Simulation summary

Compound & Space group & Functional & Bulk modulus K [GPa] & experiment \\
\hline
Ba2WO5 & P4mm & r2SCAN & 53 & - \\
triclinic TlSbS$_2$ & - & r2SCAN & 20 & - \\
Os$_{12}$GeSi$_{11}$ & P3 & r2SCAN & 221 & - \\
FeSn2 & I4/mcm & r2SCAN & 81 & - \\
AcGe$_3$ & R$\bar{3}$m & r2SCAN & 64 & - \\
γ-FeO(OH) & Cmc21 & r²SCAN+U+rVV10 & 101 & FeO(OH) (goethite, Pnma): bulk modulus = 140.3 GPa (298 K, fitted with K' = 4.6, diamond anvil cell XRD) \\
WSnO$_4$ & P2$_1$/c & r2SCAN & 241 & WSnO4 (Pnna): bulk modulus = 73.6 GPa (synchrotron powder XRD in a diamond-anvil cell) \\
ZnCdK$_2$P$_2$ & Pmm2 & r²SCAN+rVV10 & 39 & - \\
Os$_2$PoTe$_3$ & R$\bar{3}$ & r²SCAN+rVV10 & 138 & - \\
double perovskite TiMnLa$_2$O$_6$ & - & r²SCAN+U & 159 & - \\
MgNaRbSb & P4/nmm & r2SCAN & 17 & - \\
ZnCdSbAs & P2$_1$2$_1$2$_1$ & r2SCAN & 57 & - \\